[hybrid DFT (HSE06)] Ag2ZnBr2I2 in P1: formation energy = -0.71 eV/atom
[DFT (PBEsol)] Cd5HgSSe5 in R3: formation energy = -0.50 eV/atom
[AM05] Sr2Pb3O8 in C2/m: formation energy = -1.65 eV/atom
[PET-OMat-S (machine-learned potential)] uranium sesquinitride in P-3m1: formation energy = -1.47 eV/atom [experimental value: U2N3 (Ia-3): formation enthalpy -169.4 kcal/mol (298 K, dissociation pressure)]
[BEEF-vdW] Bi2SeTe2 in R3m (remark: doubtful: it includes the strain energy of another functional's geometry): formation energy = -0.28 eV/atom [experimental value: Bi2SeTe2 (R-3m): formation enthalpy -101.6 kJ/mol, or -0.2106 eV/atom (powder, 298 K, EMF of concentration cells)]
[TPSS] KRuO3 in P21/m (remark: doubtful: it includes the strain energy of another functional's geometry): formation energy = -1.19 eV/atom
[DFT (r2SCAN)] MgTiCu4 in F-43m: formation energy = -0.06 eV/atom
[rSCAN] Ag6SbPS6 in R3: formation energy = -0.19 eV/atom
[SevenNet-0 (machine-learned potential)] ScMnPd4 in F-43m: formation energy = -0.40 eV/atom
[PET-OMat-S (machine-learned potential)] LiGe6 in Cmcm: formation energy = 0.03 eV/atom
[PET-MAD-S 1.6 (machine-learned potential)] Cd5S2SeTe2 in I4mm: formation energy = -0.55 eV/atom
[DFT-LDA] Ag4IrNiAl6 in P4mm (remark: doubtful: it includes the strain energy of another functional's geometry): formation energy = -0.31 eV/atom